GaB$_2$P$_3$ in Imm2, no. 44 by DFT-LDA => average electron effective mass 0.32 m₀
La$_2$YFe$_2$RuSi$_6$ in C2/m, no. 12 by r²SCAN => cell volume per atom 18 Å³/atom
Ag2 Be1 Ge1 Se1 Te3 in P1, +1.5% (001) biaxial strain by HSE (remark: without LO-TO splitting) => highest phonon wavenumber at q = 0 (without LO–TO splitting) 464 cm⁻¹
SiO$_2$ (silicon dioxide) in C222$_1$, no. 20, +4.5% axial strain along [001] at fixed cross-section by HSE (remark: doubtful: the cell's symmetry or starting geometry may have kept it from a lower structure) => computed direct band gap 7.423 eV; vs expt.: unstrained SiO2 (P42/mnm): optical gap = 8.75 eV (single crystal, 290 K, optical absorption threshold)
Nb$_2$Ga in I4/mmm, no. 139 by r²SCAN => ab-plane ρ × λ 13.12 10⁻¹⁶ Ω m², c-axis resistivity scaling figure of merit (ρ$_{0λ}$) 8.642 10⁻¹⁶ Ω m²
HfSe2 in R-3m by LMBJ => computed band gap 1.1 eV; vs expt.: HfSe2 (CdI2-type layered hexagonal, P-3m1): band gap = 1.22 eV (single crystal, 300 K, optical absorption)
CaMg$_2$P$_2$ in P$\bar{3}$m1, no. 164, -1.2% uniaxial deformation along [0001] by GGA-PBEsol => ΔE vs. the undeformed cell 0.869 meV atom⁻¹, tension-positive uniaxial stress -1.053 GPa
Nb$_2$WAl in P4/mmm, no. 123 by SCAN => computed band gap 0.0 eV
CdIn$_2$SnO$_6$ in R3, no. 146, -1.5% uniaxial deformation along [1$\bar{1}$00] by r²SCAN => low-frequency dielectric constant 12
InB3N4 in P-43m, at 12 GPa by r²SCAN => unit cell dimension a 3.959 angstrom, volumetric mass density 5.440 g/cm^3, mean nearest-neighbor separation 1.688 angstrom, shortest N nearest-neighbour distance 1.651 angstrom, longest N bond length in the first coordination shell 1.651 angstrom, ΔV/V -3.893 %
BaTiS$_3$ (barium titanium sulfide) in C2/m, no. 12 by GGA-PBEsol => Hill-averaged shear modulus G$_H$ 11.56 GPa, Young's modulus (Voigt–Reuss–Hill average) 32.16 GPa, Poisson's ratio (Voigt–Reuss–Hill average) 0.390, polycrystalline longitudinal sound velocity 3.886 km/s, transverse elastic wave velocity in the polycrystal 1.649 km/s, Debye temperature from elastic constants 198.1 K
Zn$_2$TiO$_4$ (zinc orthotitanate) in Fd$\bar{3}$m, no. 227 by r²SCAN => cell volume per atom 11 Å³/atom; vs expt.: Zn2TiO4 (P4322): volume = 10.81 Å³/atom (diffraction)
Rh$_2$MnAl in P4/mmm, no. 123 by MACE-MPA-0 (machine-learned potential) => enthalpy of formation -0.7 eV atom⁻¹
KRbAg2O4 in Amm2 by GGA-PBEsol => relative permittivity ε$_r$ (electronic contribution, averaged over directions) 3.944, long-wavelength index of refraction (isotropic average) 1.986
Cd$_2$Zn$_3$SSe$_4$ in R3m, no. 160, biaxial ε$_∥$ = -4.5%, (11$\bar{2}$0) plane by HSE => unit cell dimension a 4.022 angstrom, c-axis lattice parameter 48.36 angstrom, volumetric mass density 5.426 g/cm^3, mean nearest-neighbor separation 2.419 angstrom, shortest S nearest-neighbour distance 2.299 angstrom, longest S bond length in the first coordination shell 2.504 angstrom
MnNi$_5$ in Cmmm, no. 65 by HSE => enthalpy of formation -0.2 eV atom⁻¹
Al$_4$BNP$_4$ in R3m, no. 160 by DFT-LDA => enthalpy of formation -0.5 eV atom⁻¹
HfVN$_2$ in Pmmn, no. 59 by HSE (remark: not the ground state; doubtful) => D(E) averaged from about 0.2 eV below to about 0.2 eV above E$_F$ 0.286 states/eV per atom
Li$_3$TaO$_4$ (lithium orthotantalate) in C2/m, no. 12, under biaxial strain of +2% in the (001) plane, other dimensions fixed by r²SCAN => low-frequency dielectric constant 86
B$_5$N$_2$P$_2$As in Imm2, no. 44 by r²SCANh => computed band gap 1.7 eV
Zr$_3$NbC$_2$N$_2$ in P$\bar{6}$m2, no. 187 by r²SCAN => unit cell dimension a 3.193 angstrom, c-axis lattice parameter 10.93 angstrom, volumetric mass density 7.200 g/cm^3, mean nearest-neighbor separation 2.278 angstrom
BeO in P42/mnm, +1% uniaxial strain along [001], other dimensions held by GGA-PBEsol => ΔE vs. the undeformed cell 0.791 meV atom⁻¹, tension-positive uniaxial stress 4.521 GPa
HgZn$_3$TeSe$_3$ in Pm, no. 6 by GGA-PBEsol => computed band gap 0.4 eV
TiTaMo2O6 in R3, on the lattice of TiVMo2O6 by GGA-PBEsol (remark: doubtful: it relaxed to a cell whose proportions differ from the given one's by over 8%) => D(E) averaged from about 0.2 eV below to about 0.2 eV above E$_F$ 0.678 states/eV per atom